First-principles data

When Pb2SnHfO6 (space group P4/mmm) (constrained to the Pb2SnTiO6 lattice) is calculated with DFT-PBEsol (remark: doubtful), the electron effective mass m* is 0.26 m_e.
When GeSiC2 (space group P-6m2) (ε_[0001] = -0.5%, uniaxial) is calculated with vdW-DF-cx, the hole effective mass (harmonic mean over directions) is 0.475 m_e.
We ran DFT-PBEsol on BaCd3S4 (space group Pm-3m) (remark: doubtful: it includes the strain energy of another functional's geometry) and found that its ΔEf is -0.71 eV/atom.
When Mg2CdCl6 (space group C2/m) is calculated with PET-OMAD-S+D3(BJ) (machine-learned potential), the incompressibility is 25 GPa.
When NbRu2Al (space group P4/mmm) is calculated with DFT (LDA), the volume per atom is 14.1 Å³/atom. Experimentally, NbRu2Al (Fm-3m) has a volume of 14.43 Å³/atom (diffraction).
We ran DFT-PBE on InGaPAs (space group R3m) (+1.5% biaxial strain in the (0001) plane) (remark: without LO-TO splitting) and found that its top zone-centre optical mode is 320 cm⁻¹.
When In3GaN4 (space group Pm) is calculated with DFT-PBEsol, the lattice parameter along the a axis is 5.588 angstrom, the lattice constant b is 3.439 angstrom, the c-axis lattice parameter is 5.991 angstrom, the ρ is 6.782 g/cm³, the average nearest-neighbor distance ⟨dNN⟩ is 2.049 angstrom and the cell angle beta (conventional cell) is 90.10 deg.
We ran DFT-PBE on Tl3AsSe3 (space group R3m) and found that its hole effective mass (harmonic mean over directions) is 0.403 m_e.
We ran DFT-PBEsol on NbFeB (space group P-62m) and found that its electronic DOS in a window of about ±0.2 eV centered on the Fermi energy is 0.689 states/eV per atom.
When SiGe (space group Cm) (-0.8% biaxial strain parallel to (010)) is calculated with GFN1-xTB (tight binding), the volume per atom is 22.9 Å³/atom.
We ran DFT-PBE on GeSiO4 (space group I-4) and found that its ΔEf is -2.09 eV/atom.
We ran PBE0@PBE on Cs2InBiBrCl5 (space group I4mm) (ε_[001] = -0.75%, uniaxial) (remark: doubtful: the k-points may have missed a band edge, or a crossing of bands) and found that its theoretical VBM–CBM gap is 2.49 eV.